First-principles data

- gamma-GaSe in #160: PET-MAD-S 1.6+D3(BJ) (machine-learned potential) lattice thermal conductivity at 300 K, averaged over x, y and z 19.34 W m-1 K-1, in-plane (⊥ c) lattice thermal conductivity at 300 K 28.10 W m-1 K-1, c-axis lattice thermal conductivity at 300 K 1.804 W m-1 K-1, isotopically pure lattice thermal conductivity κ$_{pure}$ at 300 K, averaged over x, y and z 20.45 W m-1 K-1; vs measured: GaSe (P-6m2): thermal conductivity = 16.2 W/(m K) (single crystal, in the basal plane, 300 K, read from curves of Guseinov & Rasulov 1966), thermal conductivity = 2 W/(m K) (single crystal, along c, 300 K, read from curves of Guseinov & Rasulov 1966); GaSe (phase not stated): thermal conductivity = 9 W/(m K) (in the basal plane)
- BeZnSe2 in P-4m2: GGA-PBEsol lattice thermal conductivity at 300 K, averaged over x, y and z 23.49 W m-1 K-1, in-plane (⊥ c) lattice thermal conductivity at 300 K 25.74 W m-1 K-1, c-axis lattice thermal conductivity at 300 K 18.99 W m-1 K-1, isotopically pure lattice thermal conductivity κ$_{pure}$ at 300 K, averaged over x, y and z 26.25 W m-1 K-1
- ZnO in #216: r²SCAN lattice thermal conductivity at 300 K, averaged over x, y and z 53.84 W m-1 K-1, isotopically pure lattice thermal conductivity κ$_{pure}$ at 300 K, averaged over x, y and z 60.44 W m-1 K-1; vs measured: ZnO (hexagonal, P63mc): thermal conductivity = 54 W/(m K) (300 K, mean over crystal axes)
- ordered Si$_{0.75}$Ge$_{0.25}$O$_2$ in #47: PET-OMat-S (machine-learned potential) lattice thermal conductivity at 300 K, averaged over x, y and z 41.42 W m-1 K-1, isotopically pure lattice thermal conductivity κ$_{pure}$ at 300 K, averaged over x, y and z 42.57 W m-1 K-1
- InAlSe2 in Pnma: PET-OMat-S (machine-learned potential) (remark: doubtful) lattice thermal conductivity at 300 K, averaged over x, y and z 0.773 W m-1 K-1, isotopically pure lattice thermal conductivity κ$_{pure}$ at 300 K, averaged over x, y and z 0.781 W m-1 K-1
- Zn$_6$SeS$_5$ in #157: PET-MAD-S 1.6 (machine-learned potential) lattice thermal conductivity at 300 K, averaged over x, y and z 22.87 W m-1 K-1, in-plane (⊥ c) lattice thermal conductivity at 300 K 22.89 W m-1 K-1, c-axis lattice thermal conductivity at 300 K 22.84 W m-1 K-1, isotopically pure lattice thermal conductivity κ$_{pure}$ at 300 K, averaged over x, y and z 24.45 W m-1 K-1
- ordered Hg$_{0.25}$Zn$_{0.75}$S in #215: PET-OMat-S (machine-learned potential) lattice thermal conductivity at 300 K, averaged over x, y and z 4.460 W m-1 K-1, isotopically pure lattice thermal conductivity κ$_{pure}$ at 300 K, averaged over x, y and z 4.593 W m-1 K-1
- InP, [110], [001] shear strain component = +3.6%: GGA-PBEsol (remark: doubtful) lattice thermal conductivity at 300 K, averaged over x, y and z 58.00 W m-1 K-1, isotopically pure lattice thermal conductivity κ$_{pure}$ at 300 K, averaged over x, y and z 58.54 W m-1 K-1; vs measured: unstrained InP (cubic, F-43m): thermal conductivity = 70 W/(m K)
- ordered Sc$_{0.25}$In$_{0.25}$Ga$_{0.5}$N in #156: PET-OMat-S (machine-learned potential) lattice thermal conductivity at 300 K, averaged over x, y and z 42.28 W m-1 K-1, in-plane (⊥ c) lattice thermal conductivity at 300 K 51.82 W m-1 K-1, c-axis lattice thermal conductivity at 300 K 23.20 W m-1 K-1, isotopically pure lattice thermal conductivity κ$_{pure}$ at 300 K, averaged over x, y and z 43.71 W m-1 K-1
- CdInSbSe in #160: GGA-PBEsol (remark: doubtful: two programs disagree under PBEsol) lattice thermal conductivity at 300 K, averaged over x, y and z 5.855 W m-1 K-1, in-plane (⊥ c) lattice thermal conductivity at 300 K 5.764 W m-1 K-1, c-axis lattice thermal conductivity at 300 K 6.036 W m-1 K-1, isotopically pure lattice thermal conductivity κ$_{pure}$ at 300 K, averaged over x, y and z 5.909 W m-1 K-1
- InGaO$_3$ in #161, +0.75% equibiaxial strain in (0001): PET-MAD-S 1.6 (machine-learned potential) lattice thermal conductivity at 300 K, averaged over x, y and z 10.33 W m-1 K-1, in-plane (⊥ c) lattice thermal conductivity at 300 K 10.12 W m-1 K-1, c-axis lattice thermal conductivity at 300 K 10.77 W m-1 K-1, isotopically pure lattice thermal conductivity κ$_{pure}$ at 300 K, averaged over x, y and z 10.36 W m-1 K-1
- cubic GaN, at 4 GPa: GGA-PBEsol lattice thermal conductivity at 300 K, averaged over x, y and z 231.3 W m-1 K-1, isotopically pure lattice thermal conductivity κ$_{pure}$ at 300 K, averaged over x, y and z 316.9 W m-1 K-1; vs measured: GaN (phase not stated) at ambient pressure: thermal conductivity = 2.1 W/(cm K) (298 K, high-quality single crystal)
- ScTaO$_4$ in #14: r²SCAN (remark: doubtful: two programs disagree under PBEsol) lattice thermal conductivity at 300 K, averaged over x, y and z 9.551 W m-1 K-1, isotopically pure lattice thermal conductivity κ$_{pure}$ at 300 K, averaged over x, y and z 9.554 W m-1 K-1
- BeZnTe$_2$ in #160, +4.5% equibiaxial strain in (0001): r²SCAN lattice thermal conductivity at 300 K, averaged over x, y and z 11.62 W m-1 K-1, in-plane (⊥ c) lattice thermal conductivity at 300 K 11.29 W m-1 K-1, c-axis lattice thermal conductivity at 300 K 12.28 W m-1 K-1, isotopically pure lattice thermal conductivity κ$_{pure}$ at 300 K, averaged over x, y and z 12.14 W m-1 K-1
- HfZrO4 in I41/a: PET-MAD-S 1.6 (machine-learned potential) lattice thermal conductivity at 300 K, averaged over x, y and z 3.160 W m-1 K-1, in-plane (⊥ c) lattice thermal conductivity at 300 K 3.589 W m-1 K-1, c-axis lattice thermal conductivity at 300 K 2.302 W m-1 K-1, isotopically pure lattice thermal conductivity κ$_{pure}$ at 300 K, averaged over x, y and z 3.164 W m-1 K-1
- Sr2HfO4 in Pbam: PET-MAD-S 1.6+D3(BJ) (machine-learned potential) lattice thermal conductivity at 300 K, averaged over x, y and z 7.059 W m-1 K-1, isotopically pure lattice thermal conductivity κ$_{pure}$ at 300 K, averaged over x, y and z 7.080 W m-1 K-1
- ordered Mg$_{0.5}$Zn$_{0.5}$O in #160, at 5 GPa: PET-MAD-S 1.6+D3(BJ) (machine-learned potential) lattice thermal conductivity at 300 K, averaged over x, y and z 47.43 W m-1 K-1, in-plane (⊥ c) lattice thermal conductivity at 300 K 53.70 W m-1 K-1, c-axis lattice thermal conductivity at 300 K 34.89 W m-1 K-1, isotopically pure lattice thermal conductivity κ$_{pure}$ at 300 K, averaged over x, y and z 52.24 W m-1 K-1
- ScGaAl2N4 in Cmmm, +2% biaxial strain in the (100) plane: GGA-PBEsol (remark: doubtful: two programs disagree under PBEsol) lattice thermal conductivity at 300 K, averaged over x, y and z 9.847 W m-1 K-1, isotopically pure lattice thermal conductivity κ$_{pure}$ at 300 K, averaged over x, y and z 9.879 W m-1 K-1
- zinc-blende InSb in F-43m, at 2 GPa: PET-OMAD-S+D3(BJ) (machine-learned potential) lattice thermal conductivity at 300 K, averaged over x, y and z 11.18 W m-1 K-1, isotopically pure lattice thermal conductivity κ$_{pure}$ at 300 K, averaged over x, y and z 11.24 W m-1 K-1; vs measured: InSb (F-43m) at ambient pressure: thermal conductivity = 16 W/(m K) (300 K, lattice part)
- SnSi2 in I41/amd, -1.5% biaxial strain in the (001) plane: PET-OMat-S (machine-learned potential) lattice thermal conductivity at 300 K, averaged over x, y and z 35.47 W m-1 K-1, in-plane (⊥ c) lattice thermal conductivity at 300 K 40.59 W m-1 K-1, c-axis lattice thermal conductivity at 300 K 25.22 W m-1 K-1, isotopically pure lattice thermal conductivity κ$_{pure}$ at 300 K, averaged over x, y and z 39.81 W m-1 K-1
- ordered GaP$_{0.5}$Sb$_{0.5}$ in #115: PET-OMAD-S (machine-learned potential) lattice thermal conductivity at 300 K, averaged over x, y and z 21.77 W m-1 K-1, in-plane (⊥ c) lattice thermal conductivity at 300 K 23.53 W m-1 K-1, c-axis lattice thermal conductivity at 300 K 18.25 W m-1 K-1, isotopically pure lattice thermal conductivity κ$_{pure}$ at 300 K, averaged over x, y and z 22.35 W m-1 K-1
- 1T-HfSe$_2$: r²SCAN+D3(BJ) lattice thermal conductivity at 300 K, averaged over x, y and z 8.811 W m-1 K-1, in-plane (⊥ c) lattice thermal conductivity at 300 K 12.14 W m-1 K-1, isotopically pure lattice thermal conductivity κ$_{pure}$ at 300 K, averaged over x, y and z 8.908 W m-1 K-1
- Ba$_2$F$_2$ClBr in #99: PET-MAD-S 1.6 (machine-learned potential) lattice thermal conductivity at 300 K, averaged over x, y and z 1.779 W m-1 K-1, in-plane (⊥ c) lattice thermal conductivity at 300 K 2.103 W m-1 K-1, c-axis lattice thermal conductivity at 300 K 1.131 W m-1 K-1, isotopically pure lattice thermal conductivity κ$_{pure}$ at 300 K, averaged over x, y and z 1.786 W m-1 K-1
- antifluorite K$_2$O: PET-OMAD-S (machine-learned potential) lattice thermal conductivity at 300 K, averaged over x, y and z 2.942 W m-1 K-1, isotopically pure lattice thermal conductivity κ$_{pure}$ at 300 K, averaged over x, y and z 2.950 W m-1 K-1